Crystal & Space group & Functional & Remark & Result & experimental value \\
\hline
As₃In₄P & Cm & PET-MAD-S 1.6 (machine-learned potential) & - & Γ-point frequency of the computational cell's topmost phonon branch 296.2 cm-1 & - \\
cadmium(II) selenide & P3₂21 & PET-MAD-S 1.6+D3(BJ) (machine-learned potential) & - & Γ-point frequency of the computational cell's topmost phonon branch 204.8 cm-1 & - \\
LaLuO₈V₂ & I-4m2 & r²SCAN & - & Γ-point frequency of the computational cell's topmost phonon branch 915.1 cm-1; E_mix (ref. LaVO₄ and LuVO₄, both I41/amd) 28.14 meV per atom & - \\
Au₄GaHf₄In₃ & P-43m & HSE & - & Γ-point frequency of the computational cell's topmost phonon branch 183.8 cm-1; E_mix (ref. HfAuIn and HfAuGa, both F-43m) 8.308 meV per atom & - \\
Ni2SeO & Fmmm & PET-MAD-S 1.6 (machine-learned potential) & - & Γ-point frequency of the computational cell's topmost phonon branch 462.2 cm-1 & - \\
MgO₄SiZn & Cmc2₁ & HSE & - & Γ-point frequency of the computational cell's topmost phonon branch 866.5 cm-1 & - \\
Y6InBiC2 & Fm-3m & GGA-PBEsol & - & Γ-point frequency of the computational cell's topmost phonon branch 469.3 cm-1; ν_H 0.202; polycrystalline longitudinal sound velocity 5.145 km/s; transverse sound velocity v_t of the polycrystalline aggregate 3.145 km/s; θ_D from the mean sound velocity 364.1 K & - \\
BaF₃Fr & R3c & HSE & - & Γ-point frequency of the computational cell's topmost phonon branch 373.7 cm-1 & - \\
rubidium tin tribromide & R-3c & GGA-PBEsol & - & Γ-point frequency of the computational cell's topmost phonon branch 150.9 cm-1 & - \\
LaMo₂N₆Y & Pm & HSE & - & Γ-point frequency of the computational cell's topmost phonon branch 981.1 cm-1 & - \\
CrIrZr₂ & Cmmm & PET-OMat-S (machine-learned potential) & - & Γ-point frequency of the computational cell's topmost phonon branch 218.9 cm-1 & - \\
Ga₂In₂S₅Te & Cm & rVV10 & - & Γ-point frequency of the computational cell's topmost phonon branch 358.4 cm-1; E_mix (ref. InGaS₃ and InGaTe₃, both Cmc21) 12.44 meV per atom & - \\
CuPdPt₂ & P4/mmm & EAM (force field) & - & Γ-point frequency of the computational cell's topmost phonon branch 223.0 cm-1; E_mix (ref. Pd₃Cu and Pt₃Cu, both Pm-3m) 28.77 meV per atom & - \\
As₄Br₄S₃Se & Cm & HSE06+D3 & - & Γ-point frequency of the computational cell's topmost phonon branch 394.3 cm-1 & - \\
MoCoPt2 & Cmcm & HSE & doubtful & Γ-point frequency of the computational cell's topmost phonon branch 239.9 cm-1 & - \\
LiAg3O2 & Pn-3m & MACE-MPA-0 (machine-learned potential) & - & Γ-point frequency of the computational cell's topmost phonon branch 311.2 cm-1 & - \\
Co₆LuScTi₄ & I4/mmm & GGA-PBEsol & doubtful: the cells may be in different spin or electronic states, so their differences needn't come from the stated change & Γ-point frequency of the computational cell's topmost phonon branch 299.1 cm-1 & - \\
delafossite CuO₂Y & R-3m & AM05 & - & Γ-point frequency of the computational cell's topmost phonon branch 665.6 cm-1 & - \\
Cs2AgTlCl4F2 & I4/mmm & r²SCAN & - & Γ-point frequency of the computational cell's topmost phonon branch 375.7 cm-1 & - \\
CoNiAl4 & P4/mmm & EAM (force field) & - & Γ-point frequency of the computational cell's topmost phonon branch 357.8 cm-1; E_mix (ref. CoAl₂ and NiAl₂, both Fm-3m) 0.279 meV per atom & - \\
elpasolite Cs₂F₆LuNa & - & HSE & - & Γ-point frequency of the computational cell's topmost phonon branch 470.7 cm-1 & - \\
AlAs₄GaIn₂ & P2/m & PET-MAD-S 1.6 (machine-learned potential) & - & Γ-point frequency of the computational cell's topmost phonon branch 284.4 cm-1 & - \\
elemental ruthenium & Fm-3m & GGA-PBEsol & - & Γ-point frequency of the computational cell's topmost phonon branch 155.8 cm-1; ν_H 0.259; polycrystalline longitudinal sound velocity 6.962 km/s; transverse sound velocity v_t of the polycrystalline aggregate 3.973 km/s; θ_D from the mean sound velocity 553.8 K & Ru (A3, P63/mmc): Debye temperature = 580 K; Ru (P63/mmc): transverse speed of sound = 3.93 km/s (single crystal, 295 K); Ru (hcp, P63/mmc): Poisson's ratio = 0.251, longitudinal speed of sound = 6530 m/s, or 6.53 km/s (293 K) \\
BaIrNiO₆Sr & F-43m & r²SCAN & - & Γ-point frequency of the computational cell's topmost phonon branch 735.8 cm-1; maximum local spin moment 1.771 μB & - \\
Bi₂La₂O₄SSe & Pm & HSE & - & Γ-point frequency of the computational cell's topmost phonon branch 448.9 cm-1; E_mix (ref. LaBiO₂Se and LaBiO₂S, both P21/m) 3.035 meV per atom & - \\
ZnHfO3 & R-3 & r²SCAN & - & Γ-point frequency of the computational cell's topmost phonon branch 670.1 cm-1 & - \\
IrMnTaTl & F-43m & r²SCAN & - & Γ-point frequency of the computational cell's topmost phonon branch 233.2 cm-1 & - \\
Cd₃PbS₆Sn₂ & Pm & PET-MAD-S 1.6 (machine-learned potential) & - & Γ-point frequency of the computational cell's topmost phonon branch 270.1 cm-1 & - \\
strontium orthoplumbate & Cmce & GGA-PBEsol & - & Γ-point frequency of the computational cell's topmost phonon branch 619.4 cm-1 & - \\
Al₂InSe₃ & C2/m & HSE06+D3(BJ) & - & Γ-point frequency of the computational cell's topmost phonon branch 455.0 cm-1 & - \\
Cl₆CsFrTi & F-43m & r²SCAN+D3(BJ) & - & Γ-point frequency of the computational cell's topmost phonon branch 324.7 cm-1; E_mix (ref. Fr₂TiCl₆ and Cs₂TiCl₆, both Fm-3m) 0.813 meV per atom & - \\
baddeleyite-type lutetium oxide fluoride & - & r²SCAN+D4 & - & Γ-point frequency of the computational cell's topmost phonon branch 642.2 cm-1 & - \\